Computed values

cubic Cs2SnI6 in Fm-3m, No. 225, -2% biaxial strain in the (001) plane
functional: PET-MAD-S 1.6+D3(BJ) (machine-learned potential)
volume: 42 Å³ per atom
experiment: unstrained Cs2SnI6 (Fm-3m): volume = 43.67 Å³/atom (293 K, diffraction)

rhombohedral GaAlN2 in R3m, No. 160, R3m order with 50% unlike pairs
functional: SevenNet-0 (machine-learned potential)
volume: 11 Å³ per atom

trigonal TiTaNb2N4 in P3m1, No. 156
functional: DFT-r2SCAN
volume: 11 Å³ per atom

monoclinic In2Ga3P3As2 in Cm, No. 8, -2.25% biaxial strain in the (100) plane
functional: PET-OMAD-S+D3(BJ) (machine-learned potential)
volume: 22 Å³ per atom